Computed values

We ran PET-OMat-S (machine-learned potential) on AgAl (P21/m, no. 11) and found that its volume is 17 Å³ per atom. Experiment gives AgAl (R-3m) a volume of 17.18 Å³/atom (diffraction). When Os2SiGe (P21, no. 4) is calculated with TPSS, the formation energy is -0.2 eV per atom. When germanium substituting for silicon (Ge_Si) in Sc2Co3Si (P63/mmc, no. 194) (1 out of 6) is calculated with HSE06, the substitution energy is 0.6 eV. When Co3CuAl2 (P4mm, no. 99) is calculated with PBEsol, the density of states within about 0.4 eV of the Fermi level is 0.834 states/eV per atom, the spin polarisation near the Fermi level is -32.58 % and the largest spin moment on one atom is 1.381 μB. We ran r²SCAN on a marcasite-type PtBi2(100) slab (11.2 Å thin film) and found that its density of states within about 0.2 eV of the Fermi level is 0.383 states/eV per atom. When the (010) surface of Co3Si (Cmcm) (7.3 Å film) is calculated with LDA, the net magnetic moment is 0.8 μB per atom. We ran LDA on a Mg2C3(100) slab (C2/m, no. 12) (4.7 Å thin film) (remark: doubtful: it includes the strain energy of another functional's geometry) and found that its surface energy is 1.6 J/m². We ran SOGGA on a CaIrFeGe2(100) slab (I-4m2, no. 119) (4.1 Å thin film) (remark: doubtful: it includes the strain energy of another functional's geometry) and found that its surface energy is 1.5 J/m². When a neutral missing antimony atom (v_Sb) in Au2InSn2Sb (R3m, no. 160) (24-atom supercell) is calculated with r²SCAN, the density of states within about 0.4 eV of the Fermi level is 0.397 states/eV per atom. When TaPt2Ni (Pmmn, no. 59) is calculated with optB86b-vdW, the density of states within about 0.2 eV of the Fermi level is 0.503 states/eV per atom. When Hf5ZrC3O2 (P1) is calculated with MACE-MPA-0 (machine-learned potential), the shear modulus (Hill average) is 105.5 GPa, the Young's modulus (Hill average) is 269.6 GPa, the highest zone-centre vibration of the computed cell is 517.8 cm⁻¹, the energy of mixing from Zr6C3O2 and Hf6C3O2 in the C2/m structure is -0.357 meV/atom, the Poisson's ratio (Hill average) is 0.278 and the longitudinal speed of sound in a polycrystal is 5.361 km/s. When a K2IrO4(001) slab (C2/m, no. 12) (17.4 Å thin film) is calculated with r2SCAN+D3(BJ), the density of states within about 0.2 eV of the Fermi level is 0.390 states/eV per atom, the spin polarisation near the Fermi level is 98.45 % and the largest spin moment on one atom is 0.417 μB. When NbWAl6 (C2/m, no. 12) is calculated with r²SCAN, the formation energy is -0.3 eV per atom. We ran PET-OMat-S (machine-learned potential) on Ag substituting for Ir in IrGe4 (P3121) (1 in 6) and found that its substitution energy is 2.4 eV. When Co2Pt7 (Fmmm, no. 69) is calculated with r2SCAN+rVV10 (remark: doubtful: it includes the strain energy of another functional's geometry), the formation energy is -0.1 eV per atom. When a Pd5Cu4(110) slab (I4/mmm, no. 139) (11.4 Å thin film) is calculated with MEAM (force field), the surface energy is 1.6 J/m². When Mg2Hg2STe3 (Pm, no. 6) is calculated with HLE16, the mean electron effective mass is 0.20 electron masses. We ran optPBE-vdW on YVN2 (P63/mmc, no. 194) (remark: doubtful: the gap is so narrow that the bands may be crossed or inverted) and found that its calculated band gap is 0.0 eV. When a CV2(110) slab (Pbcn, no. 60) (3.5 Å thin film) is calculated with PBEsol, the work function is 3.7 eV. When the (100) surface of IrPt4Pd3 (I4/mmm) (7.8 Å film) is calculated with HSE06, the density of states within about 0.2 eV of the Fermi level is 1.088 states/eV per atom. We ran optB88-vdW on aluminum substituting for tin (Al_Sn) in a sheet of ZrSnS2Se2 (in-plane strain εxx = εyy = -0.5%, 25% Al) (remark: doubtful) and found that its work function is 6.6 eV. We ran r²SCAN on an Ag8Sb(110) slab (I4/mmm, no. 139) (12.3 Å thin film) and found that its surface energy is 1.1 J/m². We ran LDA on the (101) surface of MgSc4Al5 (P4/mmm) (6.2 Å film) and found that its calculated band gap is 0.0 eV. We ran PBEsol on Ba2CaTi3F18 (Immm, no. 71) (remark: doubtful) and found that its mean electron effective mass is 7.94 electron masses.